{"formula": "cubic Sc2O3", "sg": "Ia-3, no. 206", "xc": "AM05", "isotropic shear modulus [GPa]": 83.0, "polycrystalline Young's modulus E [GPa]": 215, "Poisson's ratio of a randomly oriented polycrystal": 0.296, "elastic constant C11 [GPa]": 277, "elastic constant C12 [GPa]": 125, "elastic constant C13 [GPa]": 125, "measured": "shear modulus = 90.52 GPa (sonic resonance), Young's modulus = 220 GPa (cubic, 293 K), Poisson's ratio = 0.288 (polycrystal, 99.8% dense, ultrasonic pulse-echo)"}
{"formula": "NaCl-type CeS", "xc": "r2SCAN+D3", "Ce spin magnetic moment ms [μ_B]": 1.01, "measured": "ordered moment = 0.57 μB (cubic, for Ce, 4.2 K)"}
{"formula": "Cd2SrSb2", "sg": "P-3m1, no. 164", "xc": "r²SCAN", "a-axis length [Å]": 4.749, "c-axis length [Å]": 7.880, "measured": "a = 4.709, c = 7.822 Å (diffraction)"}
{"formula": "zinc-blende HgSe", "sg": "F-43m, no. 216", "xc": "PET-MAD, harmonic, on a structure that the potential relaxed and DFT didn't", "remark": "without LO-TO splitting", "maximum zone-center phonon frequency (no LO-TO splitting) [cm⁻¹]": 111, "measured": "highest zone-centre phonon = 133 cm⁻¹ (90 K, Raman scattering)"}
{"formula": "ZnBr2", "sg": "I41/acd, no. 142", "xc": "r2SCAN0", "formation energy per atom [eV/atom]": -1.2, "measured": "formation enthalpy = -328.7 kJ/mol (298 K)"}
{"formula": "CoP", "sg": "Pnma", "xc": "r²SCAN", "average volume per atom [Å3/atom]": 11, "measured": "volume = 11.66 Å³/atom (diffraction)"}
{"formula": "Zn3As2", "sg": "P42/nmc, no. 137", "xc": "MS2", "a-axis length [Å]": 8.255, "c-axis length [Å]": 11.579, "measured": "a = 8.32, c = 11.76 Å (Zn3P2 type)"}
{"formula": "L12 AuCu3", "xc": "r2SCAN+rVV10", "a-axis length [Å]": 3.717, "measured": "a = 3.748 Å (L1_2, 298 K)"}
{"formula": "KIn(TeO3)2", "sg": "Pnma", "xc": "revPBE+D3", "a-axis length [Å]": 13.262, "b [Å]": 5.920, "c-axis length [Å]": 8.239, "measured": "a = 13.304, b = 5.834, c = 8.251 Å (298 K, diffraction, on the paper's own axes)"}
{"formula": "CuCs2Cl4", "sg": "Pnma, no. 62", "xc": "vdW-DF3-opt2", "isotropic shear modulus [GPa]": 5.47, "polycrystalline Young's modulus E [GPa]": 14.7, "Poisson's ratio of a randomly oriented polycrystal": 0.346, "elastic constant C11 [GPa]": 28.6, "elastic constant C12 [GPa]": 7.0, "elastic constant C13 [GPa]": 12.9}
{"formula": "MgO", "sg": "Fm-3m, no. 225", "xc": "HSEsol", "Debye temperature θD [K]": 965, "measured": "Debye temperature = 945 K (300 K, from elastic constants)"}
{"formula": "Na6Si3OS8", "sg": "P21/c, no. 14", "case": "single point on the r2SCAN geometry", "xc": "HSE", "calculated Eg (direct) [eV]": 4.68}
{"formula": "beta-AlK3F6", "sg": "I4/m, no. 87", "xc": "r2SCAN+D3", "formation energy per atom [eV/atom]": -3.5, "measured": "AlK3F6 (I41/a): formation enthalpy = -3358.1 kJ/mol"}
{"formula": "H3PO4", "sg": "P21/c", "xc": "GGA-PBEsol", "formation energy per atom [eV/atom]": -1.6, "measured": "formation enthalpy = -1.664 eV/atom (298 K)"}
{"formula": "BN", "sg": "F-43m", "xc": "r2SCANh", "formation energy per atom [eV/atom]": -1.3, "measured": "formation enthalpy = -266.8 kJ/mol (cubic (c-BN), 298 K, fluorine combustion calorimetry)"}
{"formula": "NiTa2S5", "sg": "Cmcm, no. 63", "xc": "revTPSS", "average volume per atom [Å3/atom]": 23}
{"formula": "MnP-type PdGe", "sg": "Pnma, no. 62", "xc": "r²SCAN", "a-axis length [Å]": 5.804, "b [Å]": 3.564, "c-axis length [Å]": 6.295, "measured": "a = 5.8, b = 3.5 Å (powder, X-ray diffraction, on the paper's own axes)"}
{"formula": "1T-VSe2", "sg": "P-3m1, no. 164", "xc": "revPBE", "remark": "from a calculation that gave no moduli", "elastic constant C11 [GPa]": 65.7, "elastic constant C12 [GPa]": 13.6, "elastic constant C13 [GPa]": 0.1, "elastic constant C33 [GPa]": 0.3, "elastic constant C44 [GPa]": 0.0, "elastic constant C66 [GPa]": 29.1}
{"formula": "eta-Ni3Ti", "sg": "P63/mmc, no. 194", "xc": "rVV10", "formation energy per atom [eV/atom]": -0.5, "measured": "formation enthalpy = -168.8 kJ/mol (298 K, direct synthesis calorimetry)"}
{"formula": "SbSeI", "sg": "Pnma", "xc": "GGA-PBE", "a-axis length [Å]": 9.155, "b [Å]": 4.183, "c-axis length [Å]": 11.275, "measured": "a = 8.708, b = 4.131, c = 10.422 Å (on the paper's own axes)"}
{"formula": "SrHI3O9", "sg": "P21/c, no. 14", "xc": "rVV10", "average volume per atom [Å3/atom]": 15}
{"formula": "antiferroelectric orthorhombic NbNaO3", "sg": "Pbcm, no. 57", "xc": "HSEsol", "a-axis length [Å]": 5.454, "b [Å]": 5.522, "c-axis length [Å]": 15.357, "measured": "a = 3.915 Å (perovskite, on the paper's own axes)"}
{"formula": "monoclinic YK3F6", "xc": "PET-OMAD, harmonic, on a structure that the potential relaxed and DFT didn't", "remark": "without LO-TO splitting", "maximum zone-center phonon frequency (no LO-TO splitting) [cm⁻¹]": 452}
{"formula": "3C-SiC", "sg": "F-43m", "xc": "r2SCAN+D3", "optical permittivity ε_opt": 6.50, "measured": "electronic permittivity = 6.52 (3C, index squared extrapolated to zero photon energy, refractive index extrapolation)"}